First-principles data

r2SCAN+rVV10 run on AlCs4In3P8Si2 (P222, No. 16) finished: mean atomic volume = 27.7 Å³ per atom
HSE06 run on GdCuO3 (R-3c) finished: calculated minimum direct energy gap = 2.38 eV, volumetric mass density = 8.24 g/cm3, signed distance to the hull of all other phases (positive above) = 126 meV per atom
r2SCAN+U run on Cu2Fe2Mo3O12 (Pbcn, No. 60) finished: bulk elastic modulus = 66 GPa
a search for other structures (r2SCAN, from learned potentials' guesses) run on La2Tl (Pnma, No. 62) finished: energy above this phase of the most stable alternative polymorph from a structure search = -14 meV per atom
HSEsol run on Ba4SnO6 (R-3c) finished: E_form = -2.53 eV atom⁻¹
HSE06 run on Ca3SiSnSr (R-3m, No. 166) finished: E_form = -0.55 eV atom⁻¹
r²SCAN run on orthorhombic perovskite NaO3Ta (010) (Pnma, No. 62) finished: surface energy = 1.16 J/m2
r²SCAN run on BCuIr2 (Cmcm, No. 63), slab: large (remark: −1.41 eV on another face) finished: r2SCAN-calculated adsorption energy E_ads for NH3 = -0.84 eV
r2SCAN+rVV10 run on α-O2Pt (P-3m1, No. 164) finished: exfoliation energy = 29.9 meV Å⁻²
r²SCAN run on S3ScSeSiTl (P2_1, No. 4) finished: E_form = -1.18 eV atom⁻¹
r²SCAN run on B6GaGe2Ni20 (110) (Fm-3m, No. 225), nonmagnetic calculation finished: surface energy = 2.32 J/m2
r²SCAN run on NaRh2Al (Fm-3m) finished: net spin moment = 0.00 μB per atom
r²SCAN run on Lu14RhHfW8O48 (P2) (remark: the magnetic order is undecided) finished: net spin moment = 0.04 μB per atom
r²SCAN run on Li2Mo4NaSc6W9 (P4/mmm, No. 123) finished: E_form = 0.04 eV atom⁻¹
r²SCAN run on Be6NaO36Sc4Si12 (P6/m, No. 175) finished: G = 70 GPa, Young's modulus = 185 GPa
r2SCAN+U run on As7ClCu3LiO32Sr8 (P1, No. 1) finished: E_form = -2.04 eV atom⁻¹
r²SCAN run on Ga2GeMgO6 (R3, No. 146) finished: volumetric mass density = 5.76 g/cm3, signed distance to the hull of all other phases (positive above) = 47 meV per atom, cohesive energy (E_coh) = 5.00 eV atom⁻¹
r2SCAN+rVV10 run on Br4F3HRb8 (R-3m, No. 166) finished: G = 10 GPa, Young's modulus = 24 GPa
r²SCAN run on O6Ti3V (Pc, No. 7) finished: bulk elastic modulus = 222 GPa
r²SCAN run on LiOs4Ta3 (201) (P4/mmm, No. 123) finished: surface energy = 3.35 J/m2
HSE06 with spin-orbit coupling run on rock-salt SnTe (Fm-3m) finished: calculated E_gap = 0.07 eV; vs experimental value: band gap 0.3 eV (0 K)
r²SCAN run on C4S14Sc3Ta8Tl2 (P-3, No. 147) finished: volumetric mass density = 6.00 g/cm3, signed distance to the hull of all other phases (positive above) = 79 meV per atom, cohesive energy (E_coh) = 6.12 eV atom⁻¹, total density of states (TDOS) at E_F = 0.36 per eV per atom
r²SCAN run on La3O6Sc (R-3, No. 148) finished: bulk elastic modulus = 130 GPa
an estimate of Ce³⁺'s light (r2SCAN+U ΔSCF and a learned potential's force constants) run on LaAlSi2S6 (R3) finished: estimated Stokes shift of the Ce³⁺ emission = 0.18 eV, est. emission FWHM per band (Ce³⁺ doublet, 300 K) = 168 meV
r²SCAN run on O3W (P6_3, No. 173) finished: bulk elastic modulus = 50 GPa; vs experimental value: O3W (P21/c): bulk modulus 27 GPa
r²SCAN run on Mo2RuTi2 (I4/mmm, No. 139) finished: bulk elastic modulus = 216 GPa
r²SCAN run on CsRbBa2Hf2Ta2O12 (Pmma) finished: net spin moment = 0.00 μB per atom
r2SCAN+rVV10 run on FeHo7I12 (R-3, No. 148) finished: mean atomic volume = 35.6 Å³ per atom; vs experimental value: volume 35.89 Å³/atom (293 K, diffraction)
r²SCAN run on CIn2Zr6 (101) (Fm-3m, No. 225) finished: vacuum work function = 4.04 eV
r2SCAN+rVV10 run on Ag8Li2Mg5Pb5S20 (101) (I-4, No. 82) (remark: may be polar) finished: surface energy = 0.55 J/m2
r2SCAN+rVV10 run on GeSb3Te6 (R-3m, No. 166) finished: mean atomic volume = 31.4 Å³ per atom
r²SCAN run on Ba5O4 (I4/m, No. 87) finished: G = 29 GPa, Young's modulus = 72 GPa